Simulation summary

Within r²SCAN+rVV10, trigonal N$_2$SZr$_2$ [P$\bar{3}$m1] is found to have a ρ of 5.56 g/cm3, an energy above the convex hull of competing phases of 11 meV/atom and an E$_{coh}$ per atom of 6.95 eV/atom. Within PBE, tetragonal AsCsPRh$_2$ [I4mm] is found to have a formation energy per atom of -0.70 eV/atom. Within our DFT code (PBEsol), Si: silicon with 1 Ge and 1 P added, and 3 Si removed, in charge state −2, structure 45a73f is found to have a relative energy (starting structure = 0) of 0.43 eV. monoclinic Ca$_2$F$_7$Y [C2] was studied in PBEsol ΔSCF, scaled to measurement, where its lowest Ce³⁺ 4f–5d absorption energy equals 4.98 eV and its emission energy E$_{em}$ of the 5d → 4f transition of Ce³⁺ equals 3.83 eV. Within r2SCAN, orthorhombic B$_2$Ir$_3$Zn [Pmmm] is found to have a net spin moment of 0.00 μB per atom. Within our DFT code (r²SCAN), lithium-doped ZnSe containing 25 mol% ZnS, with a dopant concentration of 10^15.3 cm⁻³, after growth in 10^−1 bar of hydrogen at 1000 °C and anion share 1 followed by annealing at 500 °C (remark: hydrogen from H2 or its compound with the anion, whichever gives it the lower chemical potential) is found to have a log₁₀ of the valence-band hole concentration in cm⁻³ of 17.81, a base-10 logarithm of the compensating charge per cubic centimeter of 14.56 and a supersaturation in energy terms of -1.74 eV. Th2CTeSe [P3m1] was studied in r²SCAN+D4, where its ρ equals 7.92 g/cm3. orthorhombic AcInSi [Imma] was studied in r2SCAN, where its ρ equals 7.40 g/cm3, its energy above the convex hull of competing phases equals 12 meV/atom, its E$_{coh}$ per atom equals 4.15 eV/atom and its density of states at the Fermi energy equals 0.22 per eV per atom. Within B3LYP-D3(BJ), HF + HCOOH (T = 250 °C, p = 3000 Pa) (remark: the pressure is the additive's, beside 1,000 Pa of HF) is found to have a helper saddle energy (nitride) of -0.34 eV and a TS energy of the additive-assisted pathway on oxide of 0.23 eV. Within r²SCAN+rVV10, In3Te4 [R-3m] is found to have a formation energy per atom of -0.40 eV/atom. tetragonal Bi$_2$Hf$_4$IrLi (110) [I4/mcm] was studied in r2SCAN, where its E$_{surf}$ equals 0.61 J/m^2. Within our DFT code (r²SCAN), beryllium-doped GaP containing 40 mol% GaAs, with a dopant concentration of 10^19.24 cm⁻³, after growth in 10^−2 bar of hydrogen at 1000 °C and anion share 0.65 followed by annealing at 500 °C is found to have a log₁₀ of the valence-band hole concentration in cm⁻³ of 19.24, an acceptor level E$_A$ of 0.0316 eV and a supersaturation in energy terms of -0.599 eV. Within the study of doping limits (r²SCAN, against HSE06's band edges), orthorhombic perovskite strontium stannate [Pnma] is found to have a p-type doping limit relative to the valence band maximum of 0.83 eV and an E$_{CBM}$ − E$_{pin}$ for n-type doping of -1.04 eV. Within HSE (33% exact exchange) defect energies in mass action, AlSb grown in a hydrogen ambient (10^−1 bar, 500 °C, anion share 0.6) with Zn at a doping level of 10^18.2 cm⁻³ and given a post-growth anneal at 400 °C is found to have a log₁₀ of the valence-band hole concentration in cm⁻³ of 18.08, a base-10 logarithm of the compensating charge per cubic centimeter of 12.51 and a supersaturation in energy terms of -0.441 eV. ZnTiN2 [Pmc21] was studied in HSE06, where its calculated E$_g$^dir equals 3.75 eV. Within r2SCAN, WPt2 [P63/mmc] (no spin) is found to have a formation energy per atom of -0.15 eV/atom. orthorhombic MoPRu (210) was studied in PET-MAD (on structures that it relaxed, not DFT), where its activation energy for dissociative chemisorption of N$_2$(g) (ML potential energies and geometries) equals 1.74 eV and its energy barrier for N$_2$(ads) dissociation from a machine learning force field (MLFF), with structures optimised by the same model equals 2.37 eV. orthorhombic thulium tritelluride (TmTe$_3$) [Cmcm] was studied in rev-vdW-DF2, where its V/N equals 29.3 Å³ per atom. When it is measured, the volume is 28.79 Å³/atom (300 K, diffraction). Within VASP (PBEsol, Makov-Payne), Sn incorporated into Al$_{24}$Ga$_{24}$N$_{48}$ is found to have a (+/−) level depth of -0.288 eV and a vertical ionization energy of the defect of 0.909 eV. Within r²SCAN+rVV10, CsZr2Ga2Te2 [I4/mmm] is found to have a formation energy per atom of -0.86 eV/atom. calcio-olivine (dicalcium silicate) was studied in r2SCAN, where its calculated E$_g$^dir equals 4.93 eV. PbFCl-type lead fluoroiodide was studied in r²SCAN+rVV10, where its ρ equals 7.43 g/cm3, its energy above the convex hull of competing phases equals -15 meV/atom and its E$_{coh}$ per atom equals 3.50 eV/atom. hexagonal Cu$_4$GdLa [P6/mmm] was studied in r2SCAN, where its maximum on-site magnetic moment equals 7.11 Bohr magnetons, its μ_0M_s equals 0.00 T, its absolute spin polarisation at the Fermi level equals 0.0 % and its E(lowest non-FM order) − E(FM) equals -7 meV per magnetic atom. NV⁻ in 3C-SiC (3 side C, ε = (−2, −2, +1)%) was studied in VASP (PBE, k-mesh), where its 0–0 transition energy equals 0.8610 eV and its HR parameter S equals 0.601.